First-principles data

Formula, Symmetry, Case, Functional, Mean atomic volume [Å³ per atom], measured
Cu3Au-type TiIr3, -, external pressure of 2 GPa, HISS+SOC, 14, TiIr3 (Pm-3m) at ambient pressure: volume 14.36 Å³/atom (diffraction)
monoclinic SrY2Se4, #10, -, HSE06, 30, -
rock salt HgO, #225, relaxed from the rocksalt structure, r2SCAN, 14, HgO (Imm2): volume 16.13 Å³/atom (diffraction)
rhombohedral Mg7Se5Te2, #160, -1% uniaxial deformation along [11-20], r2SCAN, 28, -